Q: What does DFT-r2SCAN give for FeCo3Pt2 (space group P2/m) (remark: without LO-TO splitting)?
A: The maximum zone-center phonon frequency (no LO-TO splitting) is 295 cm-1.

Task: estimate the DFT-PBEsol result for Zn3PbTeSe3 (space group Pm) (remark: without LO-TO splitting).
Answer: maximum zone-center phonon frequency (no LO-TO splitting) 222 cm-1

Q: What does BLYP give for Ag2CrO2 (space group P-3m1) (remark: without LO-TO splitting)?
A: The maximum zone-center phonon frequency (no LO-TO splitting) is 533 cm-1.

Q: What does DFT-PBEsol give for HfCo2Ge2 (space group I4/mmm) (remark: without LO-TO splitting)?
A: The maximum zone-center phonon frequency (no LO-TO splitting) is 340 cm-1.

Task: estimate the SevenNet-l3i5 (machine-learned potential) result for Lu4C3 (space group I-43d) (remark: without LO-TO splitting).
Answer: maximum zone-center phonon frequency (no LO-TO splitting) 536 cm-1

Task: estimate the DFT-HSE06 result for Ti2Se (space group P63/mmc) (remark: without LO-TO splitting).
Answer: maximum zone-center phonon frequency (no LO-TO splitting) 349 cm-1

Task: estimate the DFT-r2SCAN result for M-fergusonite lutetium orthoniobate (+2.4% axial strain along [100] at fixed cross-section) (remark: without LO-TO splitting).
Answer: maximum zone-center phonon frequency (no LO-TO splitting) 796 cm-1

Q: What does PET-OMAD-S (machine-learned potential) give for Cu3Ti5 (space group Im-3m) (remark: without LO-TO splitting)?
A: The maximum zone-center phonon frequency (no LO-TO splitting) is 241 cm-1.

In experiments on Cl (Cmce) at ambient pressure, the highest zone-centre phonon is 539 cm⁻¹ (Raman spectroscopy).
Q: What does rVV10 give for elemental chlorine (space group P21/c) (at 1.5 gigapascals) (remark: without LO-TO splitting)?
A: The maximum zone-center phonon frequency (no LO-TO splitting) is 415 cm-1.

Experiment gives HgS (F-43m) a highest zone-centre phonon of 177 cm⁻¹ (film, optical spectra).
Q: What does DFT-r2SCAN give for beta-HgS (space group F-43m) (+3% biaxial strain in the (001) plane, other dimensions held) (remark: without LO-TO splitting)?
A: The maximum zone-center phonon frequency (no LO-TO splitting) is 135 cm-1.

Task: estimate the DFT-PBEsol result for GaAuMg4 (space group I422) (remark: without LO-TO splitting).
Answer: maximum zone-center phonon frequency (no LO-TO splitting) 258 cm-1

Task: estimate the DFT-PBEsol result for BaAu2SiTe3Se (space group P1) (-0.8% uniaxial strain along [100]) (remark: without LO-TO splitting).
Answer: maximum zone-center phonon frequency (no LO-TO splitting) 376 cm-1

Task: estimate the SevenNet-l3i5 (machine-learned potential) result for PtTa (space group P4/mmm) (remark: without LO-TO splitting).
Answer: maximum zone-center phonon frequency (no LO-TO splitting) 168 cm-1

Task: estimate the DFT-PBEsol result for BaFrF3 (space group R3c) (remark: without LO-TO splitting).
Answer: maximum zone-center phonon frequency (no LO-TO splitting) 379 cm-1

Q: What does MACE-MPA-0 (machine-learned potential) give for Ti2NbCu3 (space group P-6m2) (remark: without LO-TO splitting)?
A: The maximum zone-center phonon frequency (no LO-TO splitting) is 217 cm-1.

Q: What does PBEsol+U give for ZnPbBe2Te4 (space group P3m1) (remark: without LO-TO splitting)?
A: The maximum zone-center phonon frequency (no LO-TO splitting) is 435 cm-1.

Q: What does optB88-vdW give for HgPbSe2 (space group P3m1) (remark: without LO-TO splitting)?
A: The maximum zone-center phonon frequency (no LO-TO splitting) is 186 cm-1.

Task: estimate the HSEsol result for MgPtPdSn (space group F-43m) (remark: without LO-TO splitting).
Answer: maximum zone-center phonon frequency (no LO-TO splitting) 258 cm-1

Experimentally, unstrained PdNa2C2 (P-3m1) has a highest zone-centre phonon of 1862 cm⁻¹ (powder, Raman).
Q: What does DFT-PBEsol give for PdNa2C2 (space group P-3m1) (-2.4% strain applied along the [0001] axis) (remark: without LO-TO splitting)?
A: The maximum zone-center phonon frequency (no LO-TO splitting) is 1920 cm-1.

Task: estimate the DFT-r2SCAN result for Al5P4As (space group Imm2) (remark: without LO-TO splitting).
Answer: maximum zone-center phonon frequency (no LO-TO splitting) 453 cm-1

Task: estimate the DFT-PBEsol result for In4AsSb3 (space group Pmm2) (ε_biax = -2% in the (001) plane) (remark: without LO-TO splitting).
Answer: maximum zone-center phonon frequency (no LO-TO splitting) 207 cm-1

Task: estimate the SevenNet-l3i5 (machine-learned potential) result for PtIrGe (space group P-62m) (remark: without LO-TO splitting).
Answer: maximum zone-center phonon frequency (no LO-TO splitting) 251 cm-1

Q: What does optPBE-vdW give for ZrTa2C (space group Cmmm) (+2% biaxial strain in the (001) plane) (remark: without LO-TO splitting)?
A: The maximum zone-center phonon frequency (no LO-TO splitting) is 712 cm-1.

Q: What does DFT-PBEsol give for SnCu2BeSeS3 (space group P1) (at 20 gigapascals) (remark: without LO-TO splitting)?
A: The maximum zone-center phonon frequency (no LO-TO splitting) is 721 cm-1.

Q: What does r2SCAN+D4 give for CdCs3H5 (space group I4/mcm) (remark: without LO-TO splitting)?
A: The maximum zone-center phonon frequency (no LO-TO splitting) is 1406 cm-1.

Q: What does DFT-HSE06 give for chalcopyrite CuGaTe2 (space group I-42d) (+3% uniaxial strain along [100]) (remark: without LO-TO splitting)?
A: The maximum zone-center phonon frequency (no LO-TO splitting) is 207 cm-1.

Task: estimate the DFT-PBEsol result for BiSeO (space group I4/mmm) (remark: without LO-TO splitting).
Answer: maximum zone-center phonon frequency (no LO-TO splitting) 390 cm-1

Task: estimate the PET-OMat-S (machine-learned potential) result for MoWCaSrO8 (space group I-4) (remark: without LO-TO splitting).
Answer: maximum zone-center phonon frequency (no LO-TO splitting) 857 cm-1

Q: What does MACE-MPA-0 (machine-learned potential) give for Ga2ZnZr (space group P4/mmm) (remark: without LO-TO splitting)?
A: The maximum zone-center phonon frequency (no LO-TO splitting) is 223 cm-1.

Task: estimate the MACE-MPA-0 (machine-learned potential) result for PbSr6O8 (space group Fm-3m) (remark: without LO-TO splitting).
Answer: maximum zone-center phonon frequency (no LO-TO splitting) 501 cm-1

Task: estimate the PET-OMat-S (machine-learned potential) result for InGa3BBi5 (space group R3m) (in the unit cell of InGa3BSb5) (remark: without LO-TO splitting).
Answer: maximum zone-center phonon frequency (no LO-TO splitting) 488 cm-1

Q: What does DFT-r2SCAN give for AgTi (space group Pmma) (ε_biax = +2.4% in the (010) plane) (remark: without LO-TO splitting)?
A: The maximum zone-center phonon frequency (no LO-TO splitting) is 198 cm-1.